First-principles data

## calcium titanium sulfide CaTiS2 (R-3m, #166)
r²SCAN results
volume per atom: 19 Å3/atom

## trihafnium tetranitride (Hf3N4) (R-3, #148), nonmagnetic calculation
GGA-PBE results
volume per atom: 18 Å3/atom
expt.: Hf3N4 (I-43d): volume 10.75 Å³/atom (diffraction)

## Zr-Cu-Al compound ZrCuAl2 (R-3m, #166)
GGA-PBEsol results
volume per atom: 16 Å3/atom

## trigonal caesium antimony bromide
r²SCAN results
volume per atom: 39 Å3/atom
expt.: volume 37.80 Å³/atom (diffraction)